Calculated properties

crystal, space group, system, theory, remark, harmonic mean of the directional hole effective masses [mₑ], experimental value
Cr1 Li1 Na1 O4, "I-4, no. 82", -, PBEsol, doubtful, 7.700, -
Cl2 F1 Sn1, "I4/mmm, no. 139", under 4 GPa pressure, GLLB-SC, doubtful, 0.484, -
As2 Au1 Ba4 Cu1, "P4/mmm, no. 123", -, PBEsol, doubtful: the gap is so narrow that the bands may be inverted, 0.165, -
S2 W1, "P-6m2, no. 187", under 1.5 GPa pressure, GFN1-xTB (tight binding), doubtful: it relaxed to a cell whose proportions differ from the given one's by over 8%, 0.870, "S2 W1 (single layer, P63/mmc): hole mass = 0.4 m_e (monolayer, film, 110 K, ARPES)"